Computed values

ZnCdSSe (space group R3m), (11$\bar{2}$0)-oriented surface, 10.0 Å slab by DFT (PBEsol) => electron affinity 4.2 eV
MnSeO$_{3}$ (manganese(II) selenite) (space group Pnma), (1 0 0)-oriented surface, 6.0 Å slab by HSE06 hybrid DFT (remark: not the ground state) => electron affinity 3.1 eV
Al$_{5}$GaN$_{6}$ (space group P3m1), C substitutional on N (site 5 of 6), 1-in-24 replacement by SevenNet-0 (machine-learned potential) => substitution energy 3.3 eV
InGaO3 (space group R-3), (0001) surface, 18.8 Å film by revPBE => calculated band gap 1.8 eV [measured: bulk InGaO3 (β-Ga2O3 type, C2/m): band gap 3.3 eV (approximate)]
TiMoTe4 (space group P-6m2), V substituting for Ti, 25% V by r2SCAN meta-GGA => density of states within about 0.4 eV of the Fermi level 0.312 states/eV per atom, spin polarisation near the Fermi level 30.26 %, net spin moment of the cell 1.705 μB, largest spin moment on one atom 1.623 μB
BiRb$_{3}$ (space group P6$_{3}$/mmc), (0001)-oriented surface, 5.8 Å slab by DFT (PBE) => ionization potential 2.2 eV
MoWS$_{2}$Se$_{2}$ (space group Cm), freestanding sheet, 2 monolayers by PBE+D3(BJ) => calculated band gap 1.1 eV [measured: MoWS2Se2 (alloy, P63/mmc): optical gap 1.74 eV (nanostructure, UV-Vis absorbance)]
Ga$_{4}$SrBaTe$_{8}$ (space group C2), neutral Te-site vacancy (site 2 of 4), 28-atom simulation cell, with respect to the elemental phases by vdW-DF-cx => formation energy 2.0 eV
α-scandium by DFT (PBEsol) => volume 24 Å³ per atom [measured: volume 24.97 Å³/atom (diffraction)]
rock salt hafnium monocarbide (space group Fm$\bar{3}$m), (0 0 1)-oriented surface, 11.5 Å slab by r2SCAN meta-GGA => work function 4.2 eV [measured: HfC (Fm-3m): work function 3.4 eV]
Zr$_{3}$CN$_{2}$ (space group I4/mmm), (0 0 1)-oriented surface, 7.0 Å slab by DFT (PBE) => density of states within about 0.2 eV of the Fermi level 0.256 states/eV per atom
PbSi$_{5}$C$_{6}$ (space group P31m), (10$\bar{1}$0)-oriented surface, 4.8 Å slab by HSE06@PBE => calculated band gap 0.8 eV
WTi (space group Pm$\bar{3}$m), neutral W-site vacancy, 32 atoms per supercell by r2SCAN meta-GGA => density of states within about 0.4 eV of the Fermi level 1.382 states/eV per atom
MoVN$_{2}$ (space group P$\bar{6}$m2) by r2SCAN meta-GGA (remark: doubtful: it includes the strain energy of another functional's geometry) => formation energy -0.9 eV per atom
Al$_{2}$In$_{2}$AsSb$_{3}$ (space group Pm), neutral Al on the In site (site 4 of 4), 32-atom simulation cell, with respect to the elemental phases by MACE-MPA-0+D3(BJ) (machine-learned potential) => formation energy -0.1 eV
GaIn$_{3}$Se$_{4}$ (space group Pm), freestanding sheet, 1-layer-thick film by HSE06 hybrid DFT (remark: doubtful) => ionization potential 6.5 eV
cubic Laves phase Ni$_{2}$Hf, Pt substitutional on Ni, 1-in-16 replacement by vdW-DF-cx (remark: doubtful: it includes the strain energy of another functional's geometry) => substitution energy -0.7 eV
PdTa$_{2}$Se$_{6}$ (space group C2/m) by rev-vdW-DF2 => density of states within about 0.4 eV of the Fermi level 0.203 states/eV per atom
VNiSi (space group F-43m), neutral Ni-on-Si antisite, 24-atom cell by DFT (PBE) (remark: doubtful) => density of states within about 0.4 eV of the Fermi level 0.779 states/eV per atom, spin polarisation near the Fermi level 40.86 %
chalcopyrite silver gallium ditelluride, (1 1 0)-oriented surface, 4.4 Å slab by DFT (PBE) (remark: doubtful: it includes the strain energy of another functional's geometry) => surface energy 0.2 J/m²
BaPI (space group Cc), (010) surface, 10.2 Å film by DFT (PBE) (remark: doubtful: the cells may differ in a second way, such as a distortion that only some of them made, so their differences needn't come from the stated change) => mean distance to the nearest neighbour 2.891 Å, distance between the film's outermost nuclei 9.187 Å, shortest distance between two atoms 2.085 Å
GaIn$_{4}$As$_{5}$ (space group R3m), (11$\bar{2}$0)-oriented surface, 8.5 Å slab by DFT (PBEsol) => mean distance to the nearest neighbour 2.567 Å, distance between the film's outermost nuclei 7.082 Å, shortest distance between two atoms 2.430 Å
Ti$_{3}$TaSi$_{4}$ (space group Pmmm), Nb substitutional on Ti (site 1 of 3), 1-in-12 replacement by DFT (PBE) => lattice constant a 3.586 Å, lattice constant b 4.464 Å, lattice constant c 7.549 Å, mean distance from the doped site to its 12 nearest neighbours 2.835 Å, change in volume per atom 0.838 %
Al$_{4}$Ni$_{3}$Pt (space group Cmmm) by DFT (PBEsol) (remark: without LO-TO splitting) => highest zone-center phonon frequency 393 cm⁻¹